Compound  Symmetry  System  lab value  Functional  Remark  Result
NaYO2  P63/mmc  -  NaYO2 (C2/c): volume = 13.62 Å³/atom (diffraction)  vdW-DF-cx  -  atomic volume 14 A^3/atom
titanium niobium carbide TiNb₃C₃  R3m  -  -  r2SCAN+SOC  -  theoretical energy band gap 0.0 eV
Zr2Hf3TiO2  Imm2  -  -  DFT (PBEsol)  -  D(E) averaged from about 0.4 eV below to about 0.4 eV above E_F 0.518 states/eV per atom; Voigt–Reuss–Hill shear modulus 83.09 GPa; Young's modulus (Voigt–Reuss–Hill average) 210.1 GPa; highest Gamma-point phonon wavenumber of the calculated cell 543.1 1/cm; excess enthalpy over a mechanical mixture of Cmmm ZrTi₂O and Cmmm ZrHf₂O 9.807 meV per atom; Poisson's ratio (Voigt–Reuss–Hill average) 0.264
Au2CS3  P21/m  -  -  HSE06+D3(BJ)  -  theoretical energy band gap 0.5 eV
cesium indium phosphide Cs₃InP₂  Ibam  -  -  MACE-MPA-0 (machine-learned potential)  without LO-TO splitting  top zone-centre optical mode 246 1/cm
YZrPtPd intermetallic  F-43m  -  -  r2SCAN meta-GGA  -  theoretical energy band gap 0.0 eV
dysprosium platinum silicide DyPtSi₃  I4mm  -  -  HSE12s  -  theoretical energy band gap 0.0 eV
gallium aluminum nitride Ga₅AlN₆  Cmmm  -1% isotropic strain within the (001) plane  -  HSE06 hybrid DFT  -  theoretical energy band gap 2.0 eV
Ir₂Rh intermetallic  Immm  -  -  r2SCAN meta-GGA  without LO-TO splitting  top zone-centre optical mode 189 1/cm
V4NbC4  I4/m  -  -  GFN1-xTB (tight binding)  without LO-TO splitting  top zone-centre optical mode 604 1/cm
Zr6Al2GaC3  C2/m  -  -  HSE06 hybrid DFT  -  atomic volume 17 A^3/atom
In5AlN3P3  P3m1  -  -  WC  -  ΔH_f -0.2 eV atom⁻¹
Sr2Hf2ZrO8  C2/m  -  -  DFT (PBEsol)  -  static ε_r 16
Cd₄SeTe₄Zn  I-4m2  -0.75% isotropic strain within the (001) plane  -  DFT (PBEsol)  -  min. optical phonon freq. at Γ (imag. as negative) 28.75 1/cm
D022-Mn3Ga  I4/mmm  -2% uniaxial strain along [001]  unstrained Mn3Ga (D0_22, I4/mmm): saturation moment per atom = 0.1 μB  DFT (PBEsol)  -  magnetic moment 0.4 μ_B/atom
BeZn2STe2  P63mc  -1.5% biaxial strain in the (11-20) plane  -  PET-OMAD-S (machine-learned potential)  -  atomic volume 23 A^3/atom
Ta₂Li intermetallic  P2₁/m  10 GPa  -  DFT (PBEsol)  without LO-TO splitting  top zone-centre optical mode 489 1/cm
iron lead silicide Fe₃PbSi₂  P-6m2  -  -  r2SCAN meta-GGA  -  magnetic moment 1.2 μ_B/atom
rubidium beryllium fluoride RbBe₂F₅  C2  +6.75% [001]/[010] shear strain  -  DFT (PBEsol)  -  theoretical energy band gap 7.2 eV
cesium iridium sulfide CsIrS₂  R-3m  -  -  SOGGA  -  bulk modulus 81 GPa
gold gallium sulfide AuGaS₂  I-42d  -  -  B1WC  -  theoretical energy band gap 0.9 eV
Ag₂GeS₄Zn  I-42m  -  Ag2GeS4Zn (phase not stated): formation enthalpy = -449.2 kJ/mol, or -0.582 eV/atom (298.15 K, from equilibrium with GeS, GeS2 and ZnS, extrapolated from about 500 K, EMF of galvanic cells)  vdW-DF-cx  -  ΔH_f -0.4 eV atom⁻¹
zinc mercury telluride Zn₃Hg₂Te₅  R3m  same cell size and shape as Cd₃Hg₂Te₅  -  SCAN0  -  theoretical direct band gap 1.137 eV
nickel ditelluride (NiTe₂)  Pnnm  -  NiTe2 (P-3m1): volume = 22.94 Å³/atom (diffraction)  DFT (PBEsol)  -  atomic volume 22 A^3/atom
TlGaSSe  R3m  -  -  rVV10  without LO-TO splitting  top zone-centre optical mode 264 1/cm
NaSrP  F-43m  -  -  DFT (PBEsol)  -  ΔH_f -0.8 eV atom⁻¹
WCu2Ag  P4/mmm  -  -  r2SCAN meta-GGA  -  ρ_ph(300 K) in the ab plane 9.559 μΩ·cm; c-axis electron-phonon resistivity at room temperature 19.93 μΩ·cm; λ 0.328; electron mean free path (EMFP) at room temperature 10.27 nm
Ta₂CoAl₃ intermetallic  R-3m  -  -  r2SCAN+rVV10  -  D(E) averaged from about 0.2 eV below to about 0.2 eV above E_F 0.751 states/eV per atom
barium yttrium bismuth oxide Ba₄Y₃BiO₁₀  P1  -  -  r2SCAN meta-GGA  doubtful  hole effective mass (harmonic mean over directions) 3.539 m_0
indium bismuth antimonide In₄BiSb₃  I4mm  1.5 GPa  -  MACE-MPA-0 (machine-learned potential)  without LO-TO splitting  top zone-centre optical mode 142 1/cm
Rh₄NiIrAl₆ intermetallic  I4/mmm  -  -  PET-OMat-S (machine-learned potential)  without LO-TO splitting  top zone-centre optical mode 366 1/cm
Pb2AsI  R-3m  -  -  OFR2  -  atomic volume 32 A^3/atom